Calculated properties

Mo<sub>4</sub>SeTe<sub>7</sub> in P3m1, trigonal, under biaxial strain of -1.2% in the (0001) plane
functional: PBE0@PBE
calculated VBM–CBM gap: 1.68 eV

PbBPO<sub>5</sub> in P3<sub>1</sub>21, trigonal, at p = 3 GPa
functional: HSE
mean atomic volume: 11.6 Å³/atom
lab value: PbBPO5 (P3121) at ambient pressure: volume = 11.55 Å³/atom (diffraction)

YIr<sub>2</sub>Ge<sub>2</sub> in P4/nmm, tetragonal
functional: HSE
formation energy: -0.92 eV atom⁻¹

Zr<sub>3</sub>GeP in Cmcm, orthorhombic
functional: SOGGA11
formation energy: -1.18 eV atom⁻¹

Ca<sub>2</sub>Ni<sub>4</sub>AgAs<sub>3</sub> in P-4m2, tetragonal
functional: r²SCAN
formation energy: -0.58 eV atom⁻¹

CaMg2Hf9P3 in P-3m1
functional: LDA
remark: doubtful: it includes the strain energy of another functional's geometry
formation energy: -0.16 eV atom⁻¹

Cu<sub>5</sub>Sn in Cmmm, orthorhombic
functional: r²SCAN
maximum distance from Sn to its first-shell neighbors: 2.700 Å

HfZrSnTe6 in P3m1, biaxially strained by +1.6% in the (11-20) plane
functional: r²SCAN+rVV10
average DOS within approximately ±0.2 eV of the Fermi level: 0.200 states/eV per atom
strain energy: 2.531 meV/atom
mean in-plane stress (negative in compression): 0.830 GPa